compound & space group & case & functional & remark & result & measured \\
\hline
MnLaSbO$_6$ & P312 & - & PBEsol+U & - & largest spin moment on one atom 2.898 μB & - \\
CrMn$_2$GeS$_6$ & R3 & uniaxial [0001] strain of +3% & HISS & - & largest spin moment on one atom 3.944 μB & - \\
MnBeO$_2$ & I$\bar{4}$2d & - & RS-DDH & not the ground state & largest spin moment on one atom 4.514 μB & - \\
BiTl2FeO6 & P1 & spins 120° spiral & AM05 & - & largest spin moment on one atom 3.619 μB; energy relative to the parallel start -54.25 meV per Fe atom & - \\
Cu$_4$O$_3$ & I4$_1$/amd & - & LAK & - & largest spin moment on one atom 0.631 μB & ordered moment = 0.46 μB (single crystal, for Cu, single-crystal neutron diffraction) \\
RuLaBa$_2$O$_6$ & R$\bar{3}$ & uniaxial [0001] strain of +2% & DFT (r2SCAN) & - & largest spin moment on one atom 2.102 μB; energy relative to the unstrained cell 1.762 meV/atom; uniaxial stress, positive in tension 1.829 GPa & unstrained RuLaBa2O6 (P-1): ordered moment = 1.96 μB (powder, for Ru, neutron diffraction) \\
InNi$_4$BaO$_7$ & F$\bar{4}$3m & tetrahedral magnetic structure & DFT-PBEsol & - & largest spin moment on one atom 1.242 μB; density of states within about 0.4 eV of the Fermi level 0.821 states/eV per atom & - \\
AgGdOSe & P4/nmm & - & mBEEF & - & largest spin moment on one atom 6.824 μB & - \\
VSn4 & I-42m & - & DFT (r2SCAN) & doubtful & largest spin moment on one atom 1.947 μB & - \\
SnNiCu$_2$O$_4$ & P2/m & spin spiral, turn angle 90° & hybrid DFT (HSE06) & - & largest spin moment on one atom 1.701 μB; energy relative to the parallel start -0.732 meV per Ni atom & - \\
Eu$_2$O$_2$Se & P$\bar{3}$m1 & uniaxial [11$\bar{2}$0] strain of +1.5% & hybrid DFT (HSE06) & - & largest spin moment on one atom 5.914 μB & - \\
CrInBF$_6$ & P1 & ++− spin pattern & LDA+U & - & largest spin moment on one atom 3.779 μB; energy relative to the parallel start 0.059 meV per Cr atom & - \\
OsF$_2$I$_2$ & Cmmm & - & DFT (r2SCAN) & doubtful: the result may have an error that comes from the set-up or the analysis & largest spin moment on one atom 1.074 μB & - \\
Mn$_3$Mg$_3$Se$_2$Te$_4$ & P3m1 & - & PBEsol+U+SOC & - & largest spin moment on one atom 4.560 μB; largest orbital moment on one atom, in size 0.011 μB & - \\
Fe$_2$TiSr$_3$O$_9$ & P4/mmm & - & hybrid DFT (HSE06) & - & largest spin moment on one atom 3.688 μB & - \\
TiMoZrHfO$_8$ & P222 & uniaxial strain ∥ [010]: +1.6%, transverse dimensions constant & DFT (r2SCAN) & - & largest spin moment on one atom 1.194 μB; energy relative to the unstrained cell 2.911 meV/atom; uniaxial stress, positive in tension 5.347 GPa & - \\
Ba2CrNbO6 & Fm-3m & -1.6% uniaxial strain along [111] & r2SCAN+rVV10 & not the ground state & largest spin moment on one atom 2.748 μB & - \\
BaNiO2 & P3_121, no. 152 & spins up-up-down & r2SCANh & - & largest spin moment on one atom 1.616 μB & - \\
wolframite WNiO$_4$ & - & parallel spin configuration & PBEsol+U & doubtful: the cell isn't fully relaxed & largest spin moment on one atom 1.802 μB & WNiO4 (P2/c): ordered moment = 2.25 μB (for Ni, by neutron diffraction, on a single crystal) \\
CdCrO$_6$I & P$\bar{3}$1c & AFM, alternating (0001) planes & DFT-PBEsol & doubtful: differences from other cells or methods may come from unequal k-meshes, smearings or other settings & largest spin moment on one atom 2.137 μB & - \\
LiErNiSn & F-43m & - & hybrid DFT (HSE06) & - & largest spin moment on one atom 2.984 μB & - \\
CrCuSrS$_3$ & P2$_1$/m & parallel spin configuration & DFT-PBEsol & - & largest spin moment on one atom 2.795 μB & - \\
Hf$_2$UO$_6$ & C2/m & - & PBEsol+SOC & - & largest spin moment on one atom 1.648 μB; largest orbital moment on one atom, in size 3.016 μB & - \\
CoSr$_2$O$_2$Cl$_2$ & I4/mmm & - & hybrid DFT (HSE06) & - & largest spin moment on one atom 2.694 μB & - \\